Task: estimate the DFT-PBE result for a neutral bismuth vacancy defect in demicheleite-(I) (bismuth sulfoiodide) (supercell of 24 atoms).
Answer: calculated largest energy gap near the Fermi level 0.710 eV and calculated HOMO-LUMO energy gap ΔEHL 0.187 eV
When undoped BiSI (Pnma) is measured, the band gap is 1.5 eV (powder, room-temperature diffuse reflectance).

Q: What does PBE+D3(BJ) give for an aluminum substitutional on tin in wurtzite tin carbide [P6₃mc, #186] (1-in-18 doping, with -0.75% equibiaxial strain parallel to (0001))?
A: The calculated largest energy gap near the Fermi level is 1.607 eV and the calculated HOMO-LUMO energy gap ΔEHL is 0.000 eV.

Q: What does r2SCAN+rVV10 give for a titanium substitutional on scandium (site 2 of 3) in Sc₂AlN₃ [P2/m, #10] (sublattice concentration 1/8)?
A: The calculated largest energy gap near the Fermi level is 0.594 eV and the calculated HOMO-LUMO energy gap ΔEHL is 0.000 eV.

Task: estimate the rVV10 result for LaYH6O6 [P-6].
Answer: calculated largest energy gap near the Fermi level 3.481 eV and calculated HOMO-LUMO energy gap ΔEHL 3.481 eV

Q: What does PBEsol0 give for Ge₃Si₃N₈ [P6̄, #174]?
A: The calculated largest energy gap near the Fermi level is 5.505 eV and the calculated HOMO-LUMO energy gap ΔEHL is 5.505 eV.

Q: What does HSE06@PBE give for a neutral selenium vacancy defect (site 2 of 3) in Sn₄S₅Se₃ [Pm, #6] (supercell of 24 atoms)?
A: The calculated largest energy gap near the Fermi level is 0.666 eV and the calculated HOMO-LUMO energy gap ΔEHL is 0.666 eV.
As measured, undoped SnS1.25Se0.75 (alloy, P-3m1) has an optical gap of 1.71 eV (300 K, piezoreflectance).

Q: What does DFT-PBE give for stannite-type Cu₂CdSnTe₄?
A: The calculated largest energy gap near the Fermi level is 0.656 eV and the calculated HOMO-LUMO energy gap ΔEHL is 0.000 eV.

Task: estimate the DFT-HSE06 result for La₂YLuO₆ [Pm, #6].
Answer: calculated largest energy gap near the Fermi level 5.481 eV and calculated HOMO-LUMO energy gap ΔEHL 5.481 eV

Task: estimate the DFT-HSE06 result for a neutral gallium antisite on the scandium site (site 2 of 4) in GaSc₂N₃ [P3m1, #156] (supercell of 36 atoms).
Answer: calculated largest energy gap near the Fermi level 3.255 eV and calculated HOMO-LUMO energy gap ΔEHL 3.255 eV

Q: What does HSEsol give for a niobium substitutional on hafnium (site 2 of 2) in Hf₃ZrO₈ [Amm2, #38] (sublattice concentration 1/6)?
A: The calculated largest energy gap near the Fermi level is 3.309 eV, the calculated HOMO-LUMO energy gap ΔEHL is 1.596 eV, the total magnetic moment per cell is 1 μ_B and the maximum spin magnetic moment on a single atom is 0.772 μ_B.

Task: estimate the DFT-r2SCAN result for a titanium substitutional on vanadium (8-fold site) in LiV₂O₅ [Pnma, #62] (sublattice concentration 1/8).
Answer: calculated largest energy gap near the Fermi level 1.644 eV and calculated HOMO-LUMO energy gap ΔEHL 0.766 eV

Q: What does HSE06@PBE give for alpha-molybdenum ditelluride (at a (0001) biaxial strain of +1%)?
A: The calculated largest energy gap near the Fermi level is 1.040 eV and the calculated HOMO-LUMO energy gap ΔEHL is 1.040 eV.
As measured, unstrained MoTe2 (2H, P63/mmc) has a band gap of 1.0 eV (bulk, indirect).

Q: What does DFT-r2SCAN give for a strontium substitutional on rubidium (site 1 of 2) in Rb₂SBr₃I₃ [R3m, #160] (Sr doping level: 25%)?
A: The calculated largest energy gap near the Fermi level is 0.615 eV and the calculated HOMO-LUMO energy gap ΔEHL is 0.000 eV.

Q: What does r2SCAN+rVV10 give for a phosphorus substitutional on carbon in wurtzite silicon carbide (sublattice concentration 1/18)?
A: The calculated largest energy gap near the Fermi level is 2.436 eV and the calculated HOMO-LUMO energy gap ΔEHL is 0.000 eV.
When undoped SiC (2H, P63mc) is measured, the band gap is 3.2 eV.

Task: estimate the mBJ result for a neutral zirconium interstitial in HfZr₂TiO₈ [I4̄, #82] (supercell of 24 atoms).
Answer: calculated largest energy gap near the Fermi level 2.735 eV and calculated HOMO-LUMO energy gap ΔEHL 0.320 eV

Task: estimate the HSE03 result for LiCr₃O₈ [Pnnm, #58] (remark: not the ground state).
Answer: calculated largest energy gap near the Fermi level 2.555 eV, calculated HOMO-LUMO energy gap ΔEHL 2.555 eV and maximum spin magnetic moment on a single atom 2.392 μ_B

Task: estimate the PBE0 result for a silicon substitutional on boron in cristobalite-like boron phosphate (sublattice concentration 1/5).
Answer: calculated largest energy gap near the Fermi level 6.504 eV, calculated HOMO-LUMO energy gap ΔEHL 1.924 eV, total magnetic moment per cell 1 μ_B and maximum spin magnetic moment on a single atom 0.268 μ_B

Q: What does PBE+D3(BJ) give for MgZnCl4 [C2/m] (under +1.6% of biaxial strain in the (100) plane ({0001} on the underlying hexagonal axes))?
A: The calculated largest energy gap near the Fermi level is 4.287 eV and the calculated HOMO-LUMO energy gap ΔEHL is 4.287 eV.

Q: What does TPSS give for MgZnO2 [R-3m]?
A: The calculated largest energy gap near the Fermi level is 2.114 eV and the calculated HOMO-LUMO energy gap ΔEHL is 2.114 eV.
In experiments on Mg0.5Zn0.5O (alloy), the band gap is 4.5 eV (film).

Task: estimate the PBE0@PBE result for a neutral Te vacancy (site 2 of 4) in In2TeSe [P1] (32-atom cell).
Answer: calculated largest energy gap near the Fermi level 1.554 eV and calculated HOMO-LUMO energy gap ΔEHL 1.554 eV

Q: What does PBE0 give for aluminum oxide [R3̄, #148]?
A: The calculated largest energy gap near the Fermi level is 8.514 eV and the calculated HOMO-LUMO energy gap ΔEHL is 8.514 eV.
When Al2O3 (R-3c) is measured, the band gap is 9.57 eV (at an unstated temperature, by vacuum ultraviolet spectroscopy).

Q: What does DFT-PBEsol give for a neutral iodine vacancy defect in CsGeBr₂I [Pm, #6] (supercell of 30 atoms) (remark: doubtful: the moment doesn't fit the electron count, so bands are partly filled on this k-mesh)?
A: The calculated largest energy gap near the Fermi level is 0.335 eV and the calculated HOMO-LUMO energy gap ΔEHL is 0.000 eV.

Task: estimate the HSE06@PBE result for a neutral N vacancy (site 1 of 4) in SiGe3N4O2 [P1] (30-atom cell).
Answer: calculated largest energy gap near the Fermi level 1.939 eV and maximum spin magnetic moment on a single atom 0.166 μ_B

Task: estimate the SCAN result for a neutral germanium antisite on the gallium site (4-fold site) in α-Ga₄GeO₈ (supercell of 26 atoms).
Answer: calculated largest energy gap near the Fermi level 2.263 eV and calculated HOMO-LUMO energy gap ΔEHL 0.000 eV